DFT-HSE06 gives Cs2CdSnCl6 (Fm-3m) an atomic volume of 32.2 Å³ per atom.
DFT-r2SCAN predicts that RuPt (#129) has an atomic volume of 14.4 Å³ per atom.
DFT-HSE06 predicts that CuV2O6 (copper(II) metavanadate) (#2) has an atomic volume of 13.1 Å³ per atom.
SOGGA gives Ba2Ag (#164) an atomic volume of 48.1 Å³ per atom.
PET-OMAD-S+D3(BJ) (machine-learned potential) gives tetragonal scheelite bismuth orthovanadate an atomic volume of 12.3 Å³ per atom. When BiVO4 (Pbcn) is measured, the volume is 13.46 Å³/atom (diffraction).
rVV10 gives AsSBr (#2) (under 2 GPa) an atomic volume of 24.3 Å³ per atom.
DFT-PBEsol predicts that La4Se3O4 (#38) ((010) plane strained biaxially by -1.6%) has an atomic volume of 20.0 Å³ per atom. Experimentally, unstrained La4Se3O4 (Amm2) has a volume of 21.02 Å³/atom (298 K, diffraction).
DFT-r2SCAN gives ordered CdS0.25Se0.75 (#6) ((001) plane strained biaxially by -0.8%) an atomic volume of 27.8 Å³ per atom.